Computed values

HSE06 gives HoPaO4 (space group No. 141) (remark: 4f levels left out) a calculated least direct gap of 4.68 eV.

HSE06 gives HgS (space group No. 223) a calculated least direct gap of 0.65 eV and a calculated band gap with spin-orbit coupling of 0.62 eV. Measurements on HgS (P3221) find a band gap of 2.0 eV.